Computed values

[HSEsol] HfSnS4, sheet: calculated bandgap energy = 1.0 eV
[DFT (PBEsol)] Cu3Sn (P63/mmc), +1.5% uniaxial strain along [1-100]: atomic volume = 14 Å³ per atom; vs observed: unstrained Cu3Sn (Cmcm): volume = 14.28 Å³/atom (293 K, diffraction)
[DFT (PBEsol)] orthorhombic Mg3ZnO4 (No. 25), ε_biax = -0.75% in the (010) plane: static dielectric constant ε0 = 9
[DFT (PBEsol)] cubic Sn3AlN (No. 221): crystallographic density Dx = 6.380 g/cm^3, mean nearest-neighbor separation = 2.541 Å, unit-cell edge length a = 4.693 Å, average distance from the Sn site to its 2 nearest neighbors = 2.346 Å
[DFT (PBE)] monoclinic Mo3FeN4 (No. 10), -3% strain applied along the [010] axis: unit-cell edge length a = 4.998 Å, cell parameter along the b axis = 2.759 Å, lattice constant c = 5.618 Å, crystallographic density Dx = 8.568 g/cm^3, mean nearest-neighbor separation = 2.136 Å, shortest N nearest-neighbour distance = 2.127 Å
[DFT (PBE)] hcp platinum: atomic volume = 16 Å³ per atom; vs observed: Pt (Fm-3m): volume = 15.08 Å³/atom (diffraction)
[DFT-LDA] rhombohedral Bi3Se4 (No. 166), +1.6% strain applied along the [1-100] axis (remark: doubtful): strain energy = -0.172 meV per atom
[DFT (PBE)] rhombohedral Sc4Te2Se (No. 166): atomic volume = 25 Å³ per atom
[MACE-MPA-0 (machine-learned potential)] monoclinic Ga3AlP3As (No. 8), uniaxial [010] strain of +3%, laterally clamped: strain energy = 8.434 meV per atom, σ (uniaxial, tension positive) = 4.087 GPa
[RPBE] tetragonal Sn2Pb3Ge5 (No. 119) (remark: doubtful: it includes the strain energy of another functional's geometry): E_f = 0.2 eV/atom
[HSE06@PBE] orthorhombic diyttrium triselenide (No. 62), ε_biax = -1% in the (001) plane: calculated bandgap energy = 1.1 eV
[r2SCAN meta-GGA] rhombohedral ScAlN2 (No. 166): calculated Eg (direct) = 1.940 eV
[AM05] rhombohedral FeScO3 (No. 155): largest single-site spin moment (m_max) = 3.709 μB; vs observed: FeScO3 (R3c): ordered moment = 3.71 μB (for Fe, roughly, at 5 K)
[HSE06 hybrid DFT] carbon, two-dimensional crystal (remark: doubtful): electron work function = 4.3 eV
[MACE-MPA-0 (machine-learned potential)] cinnabar HgTe (P3121), at 2 GPa (remark: without LO-TO splitting): highest Γ-point phonon frequency = 163 cm-1; vs observed: HgTe (zinc blende, F-43m): highest zone-centre phonon = 116 cm⁻¹ (film, 1.5 K, resonant Raman scattering)
[DFT (PBE)] tetragonal Cr3P (No. 82), ε_biax = +1.5% in the (001) plane (remark: doubtful): strain energy = 6.845 meV per atom, mean in-plane normal stress in the tension-positive convention = 6.018 GPa
[DFT (PBE)] cubic BST 50/50 (No. 225): calculated bandgap energy = 1.8 eV; vs observed: Ba0.5Sr0.5TiO3 (alloy, Pm-3m): optical gap = 3.05 eV (film, spin-coated at 5500 rpm on Si, annealed at 850 C, Tauc plot from reflectance)
[DFT (PBEsol)] monoclinic Ge7Se6Te (No. 12): unit-cell edge length a = 17.31 Å, cell parameter along the b axis = 3.971 Å, lattice constant c = 9.715 Å, crystallographic density Dx = 5.954 g/cm^3, mean nearest-neighbor separation = 2.779 Å, β (conventional cell) = 112.0 degrees
[MACE-MPA-0 (machine-learned potential)] rhombohedral CsNiP3O9 (No. 146): atomic volume = 17 Å³ per atom
[AM05] YSc6InN8 (Pm) (remark: doubtful: it includes the strain energy of another functional's geometry): E_f = -1.9 eV/atom
[rigid-ion Morse (force field)] Li8SnO6 (R-3), +1% biaxial strain in the (10-10) plane: atomic volume = 9 Å³ per atom; vs observed: unstrained Li8SnO6 (R-3): volume = 8.77 Å³/atom (diffraction)
[AM05] hexagonal BaAlSi (No. 187) (remark: without LO-TO splitting): highest Γ-point phonon frequency = 420 cm-1
[PBE+D3(BJ)] rhombohedral InBi3Te3 (No. 160): atomic volume = 32 Å³ per atom
[rev-vdW-DF2] tetragonal BaGeBr4 (No. 129): crystallographic density Dx = 4.640 g/cm^3, mean nearest-neighbor separation = 2.884 Å, unit-cell edge length a = 5.497 Å, lattice constant c = 12.55 Å, mean first-shell distance ⟨R⟩ for the Br site = 3.354 Å
[HSE06 hybrid DFT] tetragonal SnSi9 (No. 119), using the GeSi9 cell parameters: calculated Eg (direct) = 0.709 eV
[r2SCAN meta-GGA] orthorhombic CrMnB4 (No. 47), using the NbMnB4 cell parameters: near-Fermi-level density of states (DOS, window half-width ≈ 0.4 eV) = 0.389 states/eV per atom, spin polarization near EF = 5.01 %, largest single-site spin moment (m_max) = 3.037 μB
[MACE-MPA-0 (machine-learned potential)] monoclinic GeSSe (No. 11) (remark: doubtful: it includes the strain energy of another functional's geometry): E_f = -0.1 eV/atom
[DFT (PBE)] LiAu (P2/m): unit-cell edge length a = 4.788 Å, cell parameter along the b axis = 2.809 Å, lattice constant c = 7.289 Å, crystallographic density Dx = 10.42 g/cm^3, mean nearest-neighbor separation = 2.687 Å, β (conventional cell) = 96.00 degrees
[rev-vdW-DF2] InBAsSb (R3m): atomic volume = 22 Å³ per atom
[DFT-LDA] trigonal Y2InN3 (No. 164): Voigt–Reuss–Hill shear modulus = 101.6 GPa, VRH-averaged elastic modulus E = 257.2 GPa, elastic tensor component C11 = 348.3 GPa, elastic tensor component C12 = 111.9 GPa, elastic tensor component C13 = 100.3 GPa
[DFT (PBE)] rhombohedral MgLa2TiO6 (No. 148): static dielectric constant ε0 = 78; vs observed: MgLa2TiO6 (P21/c): static permittivity = 27.6 (powder, microwave resonator)
[DFT (PBE)] Bi2RuFeO6 (R3), +2.4% biaxial strain in the (0001) plane, other dimensions held (remark: not the ground state): calculated bandgap energy = 0.0 eV